We ran PBEsol on a nanosheet of WSeTe (+0.5% biaxial strain in its plane) (remark: without LO-TO splitting) and found that its top zone-centre optical mode is 283 cm^-1. When Sr3HfMn2O9 [P4mm] (-2.25% biaxial strain in the (001) plane) is calculated with r²SCAN, the near-Fermi-level density of states (DOS, window half-width ≈ 0.4 eV) is 0.197 states/eV per atom, the largest local magnetic moment (spin contribution) is 2.755 μB, the E_strain is 11.46 meV per atom and the half-trace of the in-plane stress tensor (compression negative) is -5.619 GPa. When TaSbO5 [#107] is calculated with mBJ, the calculated minimum direct band gap is 3.356 eV. We ran PBE on half-Heusler TiPtSn and found that its static dielectric constant κ is 26.5. We ran HSE06@PBE on the rubidium platinum carbide Rb2PtC2 [#164] (on the lattice of Cs2PtC2) and found that its calculated minimum direct band gap is 1.690 eV. When the strontium zirconium oxide Sr2ZrO4 [#139] (on the lattice of Sr2IrO4) is calculated with PBEsol, the calculated E_gap is 3.49 eV. We ran LDA on NaBa3BiO6 [R-3c] (+1% uniaxial strain along [1-100]) and found that its calculated E_gap is 2.04 eV. When the gallium aluminum phosphide Ga5AlP6 [#156] (+0.5% uniaxial strain along [1-100]) is calculated with PBE, the m_e* is 0.17 mₑ. We ran LDA on AuAg2PdIn intermetallic [#160] (-3.6% biaxial strain in the (0001) plane, other dimensions held) and found that its near-Fermi-level density of states (DOS, window half-width ≈ 0.2 eV) is 0.294 states/eV per atom. When Ge3Sn3N8 [R-3m] (-2% biaxial strain in the (11-20) plane) is calculated with PBEsol, the atomic volume is 11.2 Å³ per atom. When W2Ti2S7Se [#6] is calculated with PBE+D3(BJ), the near-Fermi-level density of states (DOS, window half-width ≈ 0.4 eV) is 0.505 states/eV per atom. When the scandium titanium oxide Sc2Ti2O7 [#227] is calculated with HSEsol, the calculated E_gap is 3.84 eV. We ran HSE06@PBE on YLuSi2O7 [#5] (+1.6% uniaxial strain along [001]) and found that its calculated E_gap is 6.67 eV. When a nanosheet of CrOCl (+2.4% biaxial strain in its plane) is calculated with HSE06, the net magnetic moment μ is 1.00 μB per atom. We ran PET-OMAD-S (machine-learned potential) on GeSe2 [P63/mmc] (remark: doubtful: it includes the strain energy of another functional's geometry) and found that its structural energy difference relative to the Fdd2 form is 246.4 meV per atom. When Co4GeSi3 [#4] (at 7.5 GPa) is calculated with r²SCAN, the atomic volume is 10.6 Å³ per atom. When the strontium hafnium niobium oxide Sr2HfNbO6 [#123] is calculated with LDA, the formation energy is -3.50 eV atom⁻¹. We ran LDA on TiTaAl4 [Imma] and found that its near-Fermi-level density of states (DOS, window half-width ≈ 0.4 eV) is 0.485 states/eV per atom. When PdCu2 intermetallic [#164] is calculated with EAM (force field), the atomic volume is 13.1 Å³ per atom. We ran HSE06@PBE on In2GaAlN4 [Cm] and found that its calculated E_gap is 1.72 eV. We ran r2SCAN+D3(BJ) on a nanosheet of BN and found that its electron affinity is 0.80 eV. We ran GW (G0W0 from PBEsol) on the aluminum vanadium oxide AlVO4 [#88] and found that its calculated minimum direct band gap is 3.716 eV. We ran PBEsol on Pd and found that its near-Fermi-level density of states (DOS, window half-width ≈ 0.2 eV) is 2.114 states/eV per atom, its mean Fermi speed is 2.984 10⁵ m/s, its shear modulus (VRH average) is 53.19 GPa, its VRH Young's modulus is 146.9 GPa, its second-order elastic constant C11 is 248.0 GPa and its second-order elastic constant C12 is 185.2 GPa. Measurements on it find a shear modulus of 46 GPa, a Young's modulus of 121 GPa (isotropic mean value), a C11 of 222.13 GPa (single crystal, 293 K, ultrasonic) and a C12 of 174.15 GPa (single crystal, 220 K). When rutile GeO2 [#136] (-0.75% uniaxial strain along [001]) is calculated with PBEsol, the lowest optical phonon frequency at Γ (imaginary shown as negative) is 148.1 cm^-1, the one-third of the trace of the high-frequency dielectric tensor is 4.367 and the orientationally averaged refractive index in the long-wavelength limit is 2.090. In the lab, unstrained GeO2 (P42/mnm) shows an electronic permittivity of 4.4 (along c). In the lab, unstrained GeO2 (tetragonal, rutile, P42/mnm) shows a refractive index of 2.05. We ran PBEsol on SnSiO4 [#14] (at 8 GPa) (remark: without LO-TO splitting) and found that its top zone-centre optical mode is 859 cm^-1. We ran PBE on B4N3As [Cm] and found that its formation energy is -0.31 eV atom⁻¹. When a nanosheet of Sn4S5Se3 (+2.4% biaxial strain in its plane) is calculated with HSE06@PBE (remark: doubtful), the electron affinity is 5.02 eV. We ran SevenNet-l3i5 (machine-learned potential) on Mn4FeNiB4 [C2/m] (remark: without LO-TO splitting) and found that its top zone-centre optical mode is 819 cm^-1. We ran PBE+D3(BJ) on Na2Ga2Se3Te [#156] and found that its formation energy is -0.61 eV atom⁻¹. When Janus SnSSe [#156] (-1% biaxial strain in the (0001) plane) is calculated with PBEsol+D3(BJ) (remark: doubtful: the k-points may have missed a band edge, or a crossing of bands), the calculated E_gap is 0.60 eV. In experiments on SnSSe (alloy, P-3m1), the band gap is 1.59 eV (nanostructure, diffuse reflectance). When Y2SnSiO7 [#8] is calculated with BLYP+U, the calculated E_gap is 3.89 eV. We ran PBEsol on B2 NiZn and found that its near-Fermi-level density of states (DOS, window half-width ≈ 0.2 eV) is 0.581 states/eV per atom and its mean Fermi speed is 4.810 10⁵ m/s.